Crystal  Symmetry  System  Functional  Result  observed
tetragonal PbTiO3  P4mm  +0.5% uniaxial strain along [001]  DFT (PBEsol)  lattice constant a 3.871 angstrom; cell length c 4.227 angstrom; ρ 7.946 g/cm3; mean nearest-neighbor separation 1.995 angstrom; smallest first-neighbour distance of lead 2.493 angstrom; maximum first-shell Pb–neighbour separation r_max 2.786 angstrom  unstrained PbTiO3 (perovskite, P4mm): density = 8.014 g/cm³ (from unit-cell volume); unstrained PbTiO3 (tetragonal perovskite, P4mm): a = 3.902, c = 4.143 Å
ZrSnTe  P4/nmm  -  DFT (PBE)  lattice constant a 4.108 angstrom; cell length c 8.786 angstrom; ρ 7.561 g/cm3; mean nearest-neighbor separation 3.022 angstrom  a = 4.06, c = 8.705 Å (single crystal, 296 K, single-crystal X-ray diffraction), density = 7.826 g/cm³ (tetragonal, calculated from X-ray cell)
Co₂Ni₂Cu₄Al₇  P3m1  -3.6% (0001) biaxial strain  DFT (PBE)  lattice constant a 3.905 angstrom; cell length c 15.34 angstrom; ρ 5.561 g/cm3; mean nearest-neighbor separation 2.405 angstrom; smallest first-neighbour distance of aluminum 2.404 angstrom; maximum first-shell Al–neighbour separation r_max 2.939 angstrom  -
CuSn₄  Ccce  -  DFT (PBEsol)  lattice constant a 6.287 angstrom; b-axis length 11.83 angstrom; cell length c 6.277 angstrom; ρ 7.660 g/cm3; mean nearest-neighbor separation 2.754 angstrom; smallest first-neighbour distance of tin 2.754 angstrom  -
Nb₃WO₈  C2/m  -  DFT (PBEsol)  lattice constant a 9.891 angstrom; b-axis length 5.640 angstrom; cell length c 4.939 angstrom; ρ 7.117 g/cm3; mean nearest-neighbor separation 1.999 angstrom; lattice parameter β (conventional cell) 90.21 degrees  -
Na₂HgGeO₄  Pmm2  -  DFT (PBEsol)  lattice constant a 2.967 angstrom; b-axis length 4.298 angstrom; cell length c 7.490 angstrom; ρ 6.664 g/cm3; mean nearest-neighbor separation 2.095 angstrom; smallest first-neighbour distance of sodium 2.166 angstrom  -
Na₂Li₃NiF₈  C2/m  -  PBE+U  lattice constant a 10.63 angstrom; b-axis length 6.136 angstrom; cell length c 6.300 angstrom; lattice parameter β (conventional cell) 123.9 degrees  -
ordered Sn₀.₅Si₀.₅O₂  C2  uniaxially strained by +2% along [001]  DFT (PBEsol)  lattice constant a 5.268 angstrom; b-axis length 9.232 angstrom; cell length c 9.085 angstrom; ρ 3.169 g/cm3; mean nearest-neighbor separation 1.701 angstrom; smallest first-neighbour distance of tin 1.920 angstrom  -
Fe₂₁In₂B₆  Fm3̄m  -  DFT (PBE)  lattice constant a 10.76 angstrom  -
Ni₂Ti₂O₇  C2/m  -  PBE+U  lattice constant a 6.218 angstrom; b-axis length 8.452 angstrom; cell length c 5.139 angstrom; lattice parameter β (conventional cell) 99.70 degrees  -
ordered ZnS₀.₅Se₀.₅  P3m1  +1% (0001) biaxial strain  DFT (PBEsol)  lattice constant a 3.920 angstrom; cell length c 6.340 angstrom; ρ 4.759 g/cm3; mean nearest-neighbor separation 2.360 angstrom; smallest first-neighbour distance of zinc 2.325 angstrom; maximum first-shell Zn–neighbour separation r_max 2.450 angstrom  -
α-BeBr₂  -  -  PBE+D3(BJ)  lattice constant a 5.505 angstrom; b-axis length 10.42 angstrom; cell length c 5.499 angstrom; ρ 3.554 g/cm3; mean nearest-neighbor separation 2.189 angstrom; smallest first-neighbour distance of beryllium 2.189 angstrom  a = 5.569, b = 10.405, c = 5.543 Å (diffraction, on the paper's own axes), density = 3.465 g/cm³ (orthorhombic, 298 K)